Simulation summary

| formula | space group | case | functional | remark | computed lowest direct bandgap [eV] | experimental value |
|---|---|---|---|---|---|---|
| ordered RuGe₀.₇₅Si₀.₂₅ | R3, No. 146 | - | PBE0 | doubtful: the step to a band edge, which was taken from another method's bands, may not hold here | 1.377 | - |
| MgZn3S2Se2 | P3m1 | at 8 GPa | GW (G0W0 from PBE) | - | 3.364 | - |
| PbZnSSe | P3m1, No. 156 | -1.5% axial strain in the [11̄00] direction | PBE0@PBE | doubtful: the step to a band edge, which was taken from another method's bands, may not hold here | 1.254 | - |
| ScInGaN₃ | Cm, No. 8 | (100) in-plane biaxial strain of -0.8% | PBEsol | - | 1.380 | - |
| 2H-tungsten disulfide | P6₃/mmc, No. 194 | at p = 0.5 GPa | HSE06@PBE | - | 2.402 | WS2 (P63/mmc) at ambient pressure: smallest direct gap 1.98 eV (300 K, A exciton transition energy, exciton binding not added) |
| ordered GeS₀.₅Se₀.₅ | Pmn2₁, No. 31 | +1.2% [100]/[001] shear strain | GW (G0W0 from PBE) | - | 1.592 | unstrained GeS0.5Se0.5 (alloy, Pnma): smallest direct gap 1.38 eV (polarised absorption and photoreflectance) |
| K2Se5 | P212121 | - | HSE06@PBE | - | 1.827 | - |
| Pb₃SnTi₂O₉ | Cmmm, No. 65 | at p = 3 GPa | PBE | - | 2.297 | - |
| InScAlN₃ | Cm, No. 8 | - | PBE | - | 1.910 | - |
| Ba₃ZrHf₂O₉ | P4/mmm, No. 123 | - | rSCAN | - | 3.961 | - |
| ordered Sn₀.₅Ge₀.₅Te | Cm, No. 8 | (100) in-plane biaxial strain of -1.5% | GW (G0W0 from PBE) | - | 0.287 | - |
| In2Ga3AlN6 | P3m1 | - | HSE06@PBE | - | 1.490 | - |